Within r2SCAN+rVV10, LiNdS2 in P21/c is found to have a V/N of 20 Å³ per atom.
Within r²SCAN, monoclinic PbNb₂O₆ (lead metaniobate) in C2/m, No. 12 is found to have a V/N of 15 Å³ per atom. Experiment gives PbNb2O6 (R3m) a volume of 13.62 Å³/atom (diffraction).
rhombohedral Sr₂O(CN₂) in R-3m, No. 166 was studied in r2SCAN+rVV10, where its V/N equals 17 Å³ per atom.
Within HSE06, triclinic Cu₂ZnSnTe₃Se in P1, No. 1 is found to have a V/N of 28 Å³ per atom.
Within r²SCAN, rhombohedral Ni₃RuSi₄ in R3, No. 146 is found to have a V/N of 12 Å³ per atom.
orthorhombic Hf₂₄GaGe₁₅ in Imm2, No. 44 was studied in r²SCAN, where its V/N equals 19 Å³ per atom.
Within r2SCAN+rVV10, monoclinic FeAu₃In₂₀Se₃₂ in C2, No. 5 is found to have a V/N of 28 Å³ per atom.
Within r²SCAN, monoclinic TiV₅C₃ in C2/m, No. 12 is found to have a V/N of 11 Å³ per atom.
Within r²SCAN, monoclinic Ag₂MgGeO₄ in Pc, No. 7 is found to have a V/N of 14 Å³ per atom.
Y2CuAl8 in P4/mmm was studied in r²SCAN, where its V/N equals 18 Å³ per atom.
Within r2SCAN+rVV10, orthorhombic Sr₂Bi₂S₅ in Pnma, No. 62 is found to have a V/N of 26 Å³ per atom.
rhombohedral Y₅Zr₃N₈ in R-3m, No. 166 was studied in r²SCAN, where its V/N equals 13 Å³ per atom.
Within r²SCAN, tetragonal ScPd₅Sb in P4/mmm, No. 123 is found to have a V/N of 17 Å³ per atom.
Within r²SCAN, Sc2AsS in R-3m is found to have a V/N of 19 Å³ per atom.
Within r²SCAN, tetragonal SrGeO₄H₂ in I-42d, No. 122 is found to have a V/N of 11 Å³ per atom.
Within r²SCAN, wurtzite-kesterite Ag₂ZnSiS₄ is found to have a V/N of 21 Å³ per atom.
orthorhombic Pr₃Ni in Pnma, No. 62 was studied in r²SCAN, where its V/N equals 30 Å³ per atom.
tetragonal HgBeS₂ in I-42d, No. 122 was studied in r2SCAN+rVV10, where its V/N equals 19 Å³ per atom.
CuSbTe in C2/m was studied in r2SCAN+rVV10, where its V/N equals 28 Å³ per atom.
MnPd72Si23 in P1 was studied in r²SCAN, where its V/N equals 15 Å³ per atom.
rhombohedral Fe₂Co₅Si in R-3m, No. 166 was studied in revTPSS, where its V/N equals 11 Å³ per atom.
Bi4Si3O12 in I-43d was studied in r²SCAN, where its V/N equals 14 Å³ per atom. Experiment gives it a volume of 14.28 Å³/atom (diffraction).
Within r²SCAN, rhombohedral Li₃Au₂In₃ in R3m, No. 160 is found to have a V/N of 18 Å³ per atom.
Within r²SCAN, tetragonal ZrGaAl₂ in I4/mmm, No. 139 is found to have a V/N of 17 Å³ per atom.